DFT results

LaYO3 (lanthanum yttriate) (C2/m) by r2SCAN -> mean electronic relative permittivity 4.288, long-wavelength refractive index (mean over directions) 2.071
La2Co2PbSi (P4mm) by N12 -> formation energy -0.50 eV per atom
BeCd2Zn3Te6 (P3m1) by HSE06 -> volume 29.9 Å³ per atom
Pt3In2Cu (P-3m1) by PBEsol (remark: without LO-TO splitting) -> highest zone-center phonon 233 cm⁻¹
Ag2In2SeSTe2 (P1) by r2SCAN -> theoretical smallest direct gap 0.552 eV
Al5Bi2As2Sb (R3m) by r2SCAN -> volume 27.7 Å³ per atom
CuBC4N4 (copper(I) tetracyanoborate) (P-43m), +1.2% biaxial strain in the (111) plane by r2SCAN -> static dielectric constant 3.3
rock salt indium mononitride, +4.5% shear strain between [110] and [001] by r2SCAN -> energy relative to the unstrained cell 10.76 meV/atom, shear stress 6.074 GPa
CdHgS2 (P3m1), 2 + 2 superlattice by r2SCANh -> theoretical band gap 1.08 eV
Ta2AlB (P6_3/mmc) by PBEsol -> volume 14.8 Å³ per atom
Cu5In (C2/m), +3% biaxial strain in the (001) plane by LDA -> density of states within about 0.2 eV of the Fermi level 0.316 states/eV per atom, energy relative to the unstrained cell 18.56 meV/atom, mean in-plane stress, positive in tension 7.075 GPa
MgNa2SnSSe3 (Cm) by PBEsol -> volume 28.6 Å³ per atom
SrI2 (strontium diiodide) (P-62m) by DD-RSH-CAM+SOC -> theoretical band gap 4.57 eV
CsBiSTe (R3m) by PBEsol -> lowest optical phonon at the zone centre (negative if imaginary) 43.80 cm⁻¹, mean electronic relative permittivity 9.893, mean lattice thermal conductivity at 300 K 1.339 W/(m K), lattice thermal conductivity across the c axis at 300 K 1.461 W/(m K), lattice thermal conductivity along the c axis at 300 K 1.096 W/(m K), mean lattice thermal conductivity at 300 K with a single isotope of each element 1.342 W/(m K)
TaWS3Te (P3m1) by HSE06+D3(BJ) -> volume 18.9 Å³ per atom
Sb4Al4NAs7 (R3m) by PBEsol -> volume 25.0 Å³ per atom
Ba2Ag2SeTeF2 (P4mm), +3% biaxial strain in the (100) plane by HSE06 -> theoretical smallest direct gap 1.912 eV, energy relative to the unstrained cell 11.02 meV/atom, mean in-plane stress, positive in tension 2.359 GPa
Co2AgAl2 (C2/m) by HSE06 -> density of states within about 0.4 eV of the Fermi level 0.225 states/eV per atom, spin polarisation near the Fermi level 9.24 %, largest spin moment on one atom 1.938 μB
Cu3AlS4 (I-42m), +0.75% uniaxial strain along [001] by HISS -> density of states within about 0.2 eV of the Fermi level 0.552 states/eV per atom
CoCu (Amm2) by MACE-MPA-0 (machine-learned potential) -> formation energy 0.15 eV per atom
Co8SiGe (P4/m) by r2SCAN -> theoretical band gap 0.00 eV
Ti2N2O (I4/mmm) by TASK (remark: doubtful) -> hole mass (harmonic mean over directions) 0.515 m_e
SrCa3Rh (Pm-3m) by HSE06 -> theoretical band gap 0.00 eV
TaPt2 (Immm) by PET-OMAD-S (machine-learned potential) -> volume 15.6 Å³ per atom; vs measured: TaPt2 (Cmcm): volume 15.90 Å³/atom (diffraction)
MgSc4Zr (P4/mmm) by r2SCAN -> volume 24.1 Å³ per atom
RbNaCaH4 (I4mm) by RPA@r2SCAN -> formation energy -0.34 eV per atom
CeCuOTe (P4/nmm) by HSE06 -> volume 20.2 Å³ per atom
Hg2Mg2Se3Te (P-4m2) by WC -> electron effective mass 0.06 electron masses
CaAl2S4 (calcium thioaluminate) (Cccm) by TPSS (remark: doubtful: it includes the strain energy of another functional's geometry) -> formation energy -1.48 eV per atom
LaY2Al9 (R-3m) by PBEsol (remark: without LO-TO splitting) -> highest zone-center phonon 382 cm⁻¹
Li2Hg2TeSe (C2/m) by HSE06 -> volume 27.0 Å³ per atom
K3GeSe3 (C2/m), -3.6% biaxial strain in the (010) plane, other dimensions held by HSE06 -> theoretical smallest direct gap 2.984 eV